Computed values

[PBEsol] β-MnO2 (P42/mnm), +2% uniaxial strain along [001]: magnetization M = 0.00 μB per atom
[LDA] intermetallic RhPt2Pd2Au3 (P2/m, No. 10), (001) plane strained biaxially by -1% (remark: doubtful): magnetization M = 0.00 μB per atom
[r2SCAN] MnCo3B4O12 (R-3): magnetization M = 0.50 μB per atom
[PBEsol] CoFe3 (P4/mmm), -0.75% biaxial strain in the (001) plane: magnetization M = 2.27 μB per atom; vs experiment: unstrained Fe0.75Co0.25 (alloy, Im-3m): saturation moment per atom 2.45 μB (magnetization)
[LDA] B2 iron monoaluminide, (001) plane strained biaxially by +1.2%: magnetization M = 0.35 μB per atom
[RPBE] cesium vanadium bromide CsVBr3 (P6_3/mmc, No. 194), (10-10) plane strained biaxially by +1.5% (remark: not the ground state): magnetization M = 0.60 μB per atom
[r2SCAN] vanadium lead oxide V7PbO12 (C2/m, No. 12): magnetization M = 0.14 μB per atom
[SCAN] V2O2Te (I41md), at 10 GPa: magnetization M = 0.56 μB per atom
[PBEsol] SnVS2Se2, 2D sheet: magnetization M = 0.09 μB per atom
[PBEsol] intermetallic FeCo9 (P-6m2, No. 187): magnetization M = 1.67 μB per atom
[PBE] titanium aluminum oxide TiAlO3 (R3c, No. 161): magnetization M = 0.20 μB per atom
[LDA] intermetallic MnFe2Ni3 (Pmma, No. 51): magnetization M = 1.73 μB per atom
[r2SCAN] hafnium manganese germanide HfMnGe (P-62m, No. 189): magnetization M = 0.89 μB per atom
[PBEsol] intermetallic Mn3CuZn4 (Cmmm, No. 65), shear strain of +1.2% between the [010] and [001] directions: magnetization M = 1.03 μB per atom
[PBE+U] Ba3V4O9 (C2): magnetization M = 0.50 μB per atom
[PBE] CuSn3O4 (P4/mmm), on the lattice of CdSn3O4: magnetization M = 0.05 μB per atom